First-principles data

## potassium lanthanum fluoride K3LaF6 (C2/m, no. 12), (010) slab, 10.0 Å thick film
HSE06 results
computed smallest direct gap: 7.077 eV

## potassium scandium selenide KScSe2 (R3m, no. 160)
optB88-vdW results
computed smallest direct gap: 1.972 eV

## SrGeN2(001) slab (P2_1/c, no. 14), 13.1 Å thick film
r²SCAN results
computed smallest direct gap: 1.903 eV

## scandium gallium nitride Sc5GaN6 (C2/m, no. 12), (010) slab, 14.1 Å thick film
vdW-DF3-opt2 results
computed smallest direct gap: 0.617 eV

## potassium silver cobalt hydride K2AgCoH6 (P-3m1, no. 164), (11-20) slab, 11.2 Å thick film
HSE06 results
computed smallest direct gap: 3.240 eV

## MgBe2Te3 (Cc), (010) surface, 18.9 Å film
HSE06 results
computed smallest direct gap: 2.884 eV

## CsLiSeO4(110) slab (F-43m, no. 216), 8.6 Å thick film
HSE06 results
computed smallest direct gap: 5.602 eV

## strontium cadmium oxide Sr2CdO3 (Immm, no. 71)
GW (G0W0 from PBE) results
computed smallest direct gap: 3.230 eV

## ordered Sr0.2Ca0.8S(110) slab (C2/m, no. 12), 11.4 Å thick film
HISS results
computed smallest direct gap: 3.248 eV

## mercury phosphide HgP2 (P4_32_12, no. 96), (001) slab, 9.8 Å thick film
LDA results
computed smallest direct gap: 1.496 eV

## ordered Sc0.6Ga0.4N, (001) slab, thickness ≈ 8 Å, indexed as {110} in the underlying cubic cell
HISS+SOC results
computed smallest direct gap: 1.380 eV

## barium platinum sulfide Ba6PtS5 (C2/m, no. 12), (010) slab, 6.7 Å thick film
HSE06 results
computed smallest direct gap: 1.685 eV

## zirconium platinum germanide Zr2PtGe2 (P4/mbm, no. 127), (100) slab, 6.5 Å thick film
optB88-vdW results
computed smallest direct gap: 0.201 eV

## Cu2HgGeSSe3 (Cm), (010) surface, 12.1 Å film
r²SCAN results
computed smallest direct gap: 0.566 eV

## Cs2LaAgI6 (P-3m1), (10-10) surface, 7.2 Å film
HSE06 results
computed smallest direct gap: 3.816 eV

## silver thallium iodide AgTlI2 (I4/mcm, no. 140), (100) slab, 4.1 Å thick film
HSE06 results
computed smallest direct gap: 2.916 eV

## CaAlSiH (P3m1)
HSE12 results
computed smallest direct gap: 1.890 eV

## cesium sodium fluoride CsNa2F3 (Immm, no. 71), (010) slab, 6.9 Å thick film
HSE12s results
computed smallest direct gap: 6.882 eV

## ordered Sc0.2In0.8N(100) slab (I4/m, no. 87), 7.3 Å thick film
r²SCAN results
remark: doubtful: the gap is so narrow that the bands may be crossed or inverted
computed smallest direct gap: 0.593 eV

## InAl3P2As2(11-20) slab (R3m, no. 160), 10.0 Å thick film
HSE06 results
computed smallest direct gap: 1.903 eV

## Pb3CdS2Se2(10-10) slab (R-3m, no. 166), 3.6 Å thick film
LDA results
remark: doubtful: the gap is so narrow that the bands may be crossed or inverted
computed smallest direct gap: 0.126 eV

## zinc-blende BePo(110) slab, 6.2 Å thick film
PBEsol results
computed smallest direct gap: 1.671 eV

## Pb2SnS3 (Pmmn)
HSE06 results
computed smallest direct gap: 1.256 eV

## Fr2Zn2Te3 (C2/m), (010) surface, 11.2 Å film
HSE06 results
remark: doubtful: the cell's symmetry or starting geometry may have kept it from a lower structure
computed smallest direct gap: 2.166 eV

## cesium cadmium indium phosphide CsCdInP2 (C2/m, no. 12)
rev-vdW-DF2 results
computed smallest direct gap: 0.483 eV

## magnesium cadmium mercury telluride MgCdHgTe3 (Cm, no. 8), (010) slab, 6.9 Å thick film
HSE06 results
computed smallest direct gap: 2.269 eV

## potassium silver chloride K4AgCl5 (I4, no. 79), (100) slab, 4.8 Å thick film
N12-SX results
computed smallest direct gap: 4.625 eV

## strontium titanium fluoride SrTiF6 (R-3m, no. 166), (11-20) slab, 14.3 Å thick film
HSE06 results
computed smallest direct gap: 6.805 eV

## NaLiTe (P4/nmm), (100) surface, 9.0 Å film
sX-LDA results
computed smallest direct gap: 2.315 eV

## strontium magnesium phosphide SrMg5P4 (P-3m1, no. 164), (11-20) slab, 4.2 Å thick film
HISS results
computed smallest direct gap: 2.321 eV

## copper cadmium indium selenide CuCd2InSe4 (Cm, no. 8), (010) slab, 8.4 Å thick film
HSE06 results
computed smallest direct gap: 1.708 eV
observed: bulk CuCd2InSe4 (alloy, F-43m): band gap = 1.05 eV

## thallium copper sulfide TlCuS (P4/nmm, no. 129), 2D form, 1 monolayer
HSEsol results
computed smallest direct gap: 1.623 eV